LiCdInTe2Se (P1) (P1 order with 56% unlike pairs) was studied in r²SCAN, where its average volume per atom equals 31.5 A^3/atom.

cubic TiV<sub>2</sub>Mo (Fm-3m) was studied in r²SCAN, where its length of lattice vector a equals 6.160 Å, its density equals 6.983 g/cc and its nearest-neighbor distance averaged over all atoms equals 2.667 Å.

Within r²SCAN, tetragonal Mn<sub>2</sub>Pt<sub>3</sub>Ni<sub>5</sub> (P4/mmm) (remark: doubtful: it includes the strain energy of another functional's geometry) is found to have a formation energy of -0.16 eV per atom.

tetragonal MnPt<sub>4</sub>Co<sub>5</sub> (P4/m) was studied in GGA-PBEsol, where its near-E<sub>F</sub> spin polarization equals -51.25 %.

Within r²SCAN, orthorhombic SnCd<sub>2</sub>STe<sub>2</sub> (Imm2) (at the lattice parameters of SnGe<sub>2</sub>STe<sub>2</sub>) is found to have a nearest-neighbor distance averaged over all atoms of 2.903 Å and a ⟨d⟩ from the Cd site to its 6 NNs of 3.008 Å.

Within HSE, CNaO₅Pu (P6₃/mmc, #194) (+2.4% biaxial strain in the (11-20) plane) is found to have a net magnetic moment μ of 0.38 μ_B/atom.

cubic Zr<sub>2</sub>Pt<sub>6</sub>B (Fm-3m) was studied in MACE-MPA-0 (machine-learned potential), where its formation energy equals -0.76 eV per atom.

Within r²SCAN, CrTi2NbN4 (R3m) (on the lattice of CrV2NbN4) is found to have a calculated E<sub>gap</sub> of 0.00 eV.

orthorhombic NbRu<sub>2</sub>Co (Pmm2) was studied in GGA-PBEsol, where its average volume per atom equals 13.4 A^3/atom.

Within HSE03+SOC, cubic Cs<sub>2</sub>NaZnF<sub>6</sub> (Fm-3m) (+0.5% isotropic strain within the (111) plane) (remark: doubtful: the average over energy may be far from the value at the Fermi level itself, and can even change the other way) is found to have a mean density of states in a window of roughly ±0.2 eV centred on E<sub>F</sub> of 0.875 states/eV per atom.

Within PET-MAD-S 1.6+D3(BJ) (machine-learned potential), monoclinic SiH<sub>2</sub>F<sub>2</sub> (C2/c) is found to have a formation energy of -1.66 eV per atom.

tetragonal C<sub>4</sub>H<sub>8</sub>I<sub>4</sub>Sn (P-42<sub>1</sub>c) (at p = 6 GPa) was studied in r2SCAN+D3(BJ)-ATM+SOC, where its average volume per atom equals 14.7 A^3/atom. Measurements on C4H8I4Sn (P-421c) at ambient pressure find a volume of 19.25 Å³/atom (298 K, diffraction).

Within MACE-MPA-0 (machine-learned potential), tetragonal HfPd<sub>8</sub> (I4/mmm) is found to have an average volume per atom of 15.9 A^3/atom.

rhombohedral LiRuC<sub>2</sub>O<sub>6</sub> (R-3) was studied in HSE, where its calculated E<sub>gap</sub> equals 2.17 eV.

Within r2SCAN+D3(BJ), C3H5N3O8 (Cmc21) (at 2 GPa) is found to have a softest optical mode frequency at q = 0 (negative if unstable) of 38.55 1/cm.

In3N2As (I-4m2) was studied in MACE-MPA-0 (machine-learned potential), where its average volume per atom equals 19.8 A^3/atom.